DFT results

GaInAsSb [R3m, no. 160]; DFT-PBE; volume: 29.8 A^3/atom
Nb2WMoS8 [Pmm2]; rev-vdW-DF2; density: 5.377 g cm⁻³; average nearest-neighbor distance: 2.427 angstrom; cell parameter a: 3.252 angstrom; unit cell dimension b: 12.16 angstrom; cell length c: 5.641 angstrom; average nearest-neighbor distance at the 3-coordinate S site: 2.442 angstrom
HfZrSiGe [Pmma, no. 51]; DFT-r2SCAN; calculated VBM–CBM gap: 0.00 eV
InAlSb$_2$ [P3m1, no. 156], [11-20] axis strained uniaxially by +2%; PBEsol+D3(BJ) (remark: doubtful: the gap is so narrow that the bands may be inverted); CBM effective mass: 0.03 m_e
Co2PdNi4 [R-3m], +1.2% biaxial strain in the (0001) plane; PET-OMat-S (machine-learned potential); elastic strain energy: 4.017 meV/atom; mean biaxial stress (tension positive): 4.512 GPa
wurtzite InSb [P6$_3$mc, no. 186], +2.4% (11-20) biaxial strain; DFT-PBE; volume: 37.3 A^3/atom [measured: unstrained InSb (F-43m): volume 33.85 Å³/atom (diffraction)]
Sr$_7$CaHf$_8$O$_{24}$ [Pm-3m, no. 221]; DFT-PBE; CBM effective mass: 0.49 m_e
Mg$_2$NiSi$_2$O$_7$ [P-42$_1$m, no. 113]; PBE+U; largest on-site spin moment: 1.800 μ_B
c-HfO$_2$; WC; calculated VBM–CBM gap: 3.69 eV [measured: HfO2 (phase not stated): band gap 6.0 eV (gate oxide)]
Sr2AsF [P4/mmm], -2% biaxial strain in the (001) plane; DFT (LDA); volume: 23.8 A^3/atom
quartz-type GeO$_2$, (0001) biaxial strain, ε$_∥$ = +3%, ε$_⊥$ = 0; DFT-PBEsol; minimum optical phonon frequency ω$_{min}$ at the Γ point (imaginary modes negative): 104.7 1/cm; mean clamped-ion dielectric constant: 3.074; n$_∞$ (orientational average): 1.753; optical birefringence (extraordinary minus ordinary): 0.021 [measured: unstrained GeO2 (P42/mnm): electronic permittivity 4.4 (along c); unstrained GeO2 (hexagonal, P3121): size of the birefringence 0.04; unstrained GeO2 (quartz, P3121): refractive index 1.735]
Cs2AuAsCl6 [P4/mmm]; PET-MAD-S 1.6 (machine-learned potential); elastic stiffness c44: 8.70 GPa
HfZrWMo$_3$ [R3m, no. 160], +3% (0001) biaxial strain; PET-OMat-S (machine-learned potential); volume: 18.9 A^3/atom
SnS$_2$, atomically thin sheet, biaxial strain ε$_∥$ = +1.5%; PET-OMat-S (machine-learned potential) (remark: without LO-TO splitting); ω$_{max}$(Γ): 336 1/cm
Ni$_2$SiGe [P4/mmm, no. 123]; DFT-r2SCAN (remark: doubtful: it includes the strain energy of another functional's geometry); heat of formation: -0.07 eV per atom
Ga$_5$AlN$_4$P$_2$ [Cm, no. 8], +2% (001) biaxial strain; MACE-MPA-0 (machine-learned potential); volume: 14.5 A^3/atom
MgZnGeO$_4$ [I2$_1$2$_1$2$_1$, no. 24], [010] axis strained uniaxially by +2.4%; MACE-MPA-0 (machine-learned potential); volume: 12.7 A^3/atom
PtCuAl [I4mm, no. 107], at 9 GPa; DFT-PBE; DOS near E$_F$ (about ±0.2 eV): 0.348 states/eV per atom; Fermi-surface average of v$_F$: 8.318 10⁵ m/s
Ti2Pt2SiGe [P-4m2], -1.2% uniaxial strain along [100]; DFT-r2SCAN; elastic strain energy: 1.549 meV/atom; stress along the uniaxial loading direction (positive for tension): -2.373 GPa
SnMgSe$_2$ [P4mm, no. 99]; HSE06@PBE; calculated VBM–CBM gap: 0.86 eV
Mo$_2$SSe$_3$ [P3m1, no. 156]; r2SCAN+rVV10 (remark: doubtful: it includes the strain energy of another functional's geometry); heat of formation: -0.81 eV per atom
pyrochlore La$_2$Ti$_2$O$_7$, +2% (110) biaxial strain; DFT-PBEsol; calculated lowest direct band-gap energy E$_{dir}$: 2.757 eV [measured: unstrained La2Ti2O7 (P21): optical gap 4.0 eV]
Na$_2$ZnV$_3$O$_8$ [R-3m, no. 166]; PBE+U; heat of formation: -2.25 eV per atom
WMo [Cmmm]; RPBE; DOS near E$_F$ (about ±0.2 eV): 0.538 states/eV per atom
Ba$_2$SrTi$_3$O$_9$ [Cmm2, no. 35]; PBE+U (remark: doubtful: this method may have relaxed the cell to another structure than the given one); volume: 13.0 A^3/atom
CuGaO$_2$ [P3m1, no. 156]; DFT-PBE; DOS near E$_F$ (about ±0.2 eV): 0.411 states/eV per atom; Fermi-surface average of v$_F$: 1.451 10⁵ m/s; spin polarization around the Fermi energy: -27.06 %; largest on-site spin moment: 0.146 μ_B
AuSbTe2 [R3m], -1.5% biaxial strain in the (11-20) plane; DFT-PBE; cell length c: 20.89 angstrom; density: 8.676 g cm⁻³; average nearest-neighbor distance: 2.893 angstrom; shortest Te nearest-neighbour distance: 2.817 angstrom; longest Te–X distance (X = first-shell neighbor): 3.320 angstrom; relative change in the (11-20) interplanar spacing: 1.690 %
Sn$_2$Ge$_2$P$_2$IBr, atomically thin sheet; DFT-PBE (remark: doubtful); E$_{vac}$ − E$_{VBM}$: 5.22 eV
FePt [Pm-3m, no. 221]; MEAM (force field) (remark: not the ground state); volume: 13.0 A^3/atom [measured: FePt (P4/mmm): volume 13.70 Å³/atom (diffraction)]
Nb$_3$ZrCN$_3$ [Pm, no. 6], (001) biaxial strain, ε$_∥$ = +2.4%, ε$_⊥$ = 0; CHGNet 0.3.0 (machine-learned potential); elastic strain energy: 19.95 meV/atom; mean biaxial stress (tension positive): 11.27 GPa
SiGe$_5$N$_8$ [Pm, no. 6]; DFT-PBE; CBM effective mass: 0.27 m_e
La2ZnTiO6 [R-3], -1% biaxial strain in the (0001) plane; DFT-PBEsol (remark: doubtful); hole conductivity effective mass (directional harmonic mean): 0.883 m_e